PtRhNiAl3 in P4mm by DFT-HSE06 → ΔE_f -1.05 eV/atom
CuCAsS in R3m, rhombohedral by DFT-r2SCAN → ΔE_f 0.65 eV/atom
Zr2MnRh in Cmmm by DFT-PBEsol → ΔE_f -0.48 eV/atom
PbTi2SnO6 in Amm2 by SevenNet-l3i5 (machine-learned potential) → ΔE_f -2.32 eV/atom
IrGe in P21/c, monoclinic by DFT-PBEsol → ΔE_f -0.26 eV/atom [experiment: IrGe (Pnma): formation enthalpy = -66.21 kJ/mol (direct synthesis calorimetry)]
Rb5AuO2Se in P4/mmm, tetragonal by SCAN (remark: doubtful: it includes the strain energy of another functional's geometry) → ΔE_f -1.22 eV/atom
YSc2GaN4 in P1, triclinic, P1 atomic arrangement with 50% mixed pairs by DFT-r2SCAN → ΔE_f -1.57 eV/atom
BeTl2SnTe4 in Fmm2, orthorhombic by PET-OMat-S (machine-learned potential) → ΔE_f -0.26 eV/atom
LaAu4Cd3 in P4/mmm by DFT-r2SCAN → ΔE_f -0.35 eV/atom
TiNi4Zn2Ge in Immm by DFT-PBEsol → ΔE_f -0.35 eV/atom
BaTeCl6 in C2, monoclinic by DFT-PBEsol → ΔE_f -1.38 eV/atom
TiNiGe in P-6m2, hexagonal by DFT-r2SCAN → ΔE_f -0.60 eV/atom
YLuIn2Al4 in P4/mmm, tetragonal by DFT-HSE06 → ΔE_f -0.42 eV/atom
CrVTiN3 in P3m1 by SOGGA11 (remark: not the ground state) → ΔE_f -1.09 eV/atom
Cd2Sn2SiO8 in C2/m, monoclinic by DFT-r2SCAN → ΔE_f -1.74 eV/atom
Ca2HgO2I2 in C2/m by MACE-MPA-0+D3(BJ) (machine-learned potential) → ΔE_f -2.02 eV/atom
TmZnSn in P63/mmc by MACE-MPA-0 (machine-learned potential) → ΔE_f -0.47 eV/atom
Ti6PdPt in Pm-3, cubic by revTPSS → ΔE_f -0.49 eV/atom
TiVMoGa4 in I-4m2 by DFT (LDA) (remark: doubtful: it includes the strain energy of another functional's geometry) → ΔE_f -0.30 eV/atom
Sc5IrIn4 in P4/mmm, tetragonal by WC (remark: doubtful: it includes the strain energy of another functional's geometry) → ΔE_f -0.61 eV/atom
Ga7P4Sb3 in R3m by DFT-r2SCAN → ΔE_f -0.31 eV/atom
TiMo3Se7Te in P3m1, trigonal by rev-vdW-DF2 → ΔE_f -0.70 eV/atom
ZrTeFI in R3m, rhombohedral by r²SCAN+rVV10+SOC → ΔE_f -1.97 eV/atom
FeCu2Ga in P4/mmm, tetragonal by MS-PBEl (remark: doubtful: it includes the strain energy of another functional's geometry) → ΔE_f -0.08 eV/atom